Ba3InS4Cl (I4/mcm): calculated and measured properties

Lattice constant c: calculated: LDA 14.19 Å; PBEsol 14.32 Å; r2SCAN+rVV10 14.44 Å; HSE06 14.46 Å; RPBE 14.71 Å; MS2 14.45 Å; PBE 14.55 Å; BEEF-vdW 14.62 Å; revPBE 14.67 Å; r2SCAN 14.49 Å; HSEsol 14.31 Å; r2SCANh 14.47 Å; PBE0 14.45 Å; LAK 14.64 Å | expt.: 14.381 Å (296 K, diffraction)
Volume: calculated: vdW-DF2 30.57 Å³/atom; HSE06+D3 26.78 Å³/atom; HSE06 28.38 Å³/atom; PBE+D3 27.58 Å³/atom; PBE0 28.33 Å³/atom; PBE 28.81 Å³/atom; vdW-DF3-opt2 27.56 Å³/atom; BEEF-vdW 29.31 Å³/atom; AM05 27.66 Å³/atom; LDA 26.13 Å³/atom; r2SCAN 28.46 Å³/atom; r2SCAN+rVV10 27.86 Å³/atom; optB86b-vdW 27.66 Å³/atom; PBEsol 27.11 Å³/atom | expt.: 27.93 Å³/atom (296 K, diffraction)
Lattice constant a: calculated: revPBE 8.569 Å; AM05 8.323 Å; HSEsol 8.278 Å; r2SCAN 8.407 Å; PBEsol 8.254 Å; MS2 8.376 Å; HSE06 8.406 Å; revTPSS 8.361 Å; r2SCAN0 8.391 Å; LDA 8.142 Å; vdW-DF3-opt2 8.299 Å; PBE 8.445 Å; RPBE 8.614 Å; PBE0 8.401 Å | expt.: 8.361 Å (296 K, diffraction)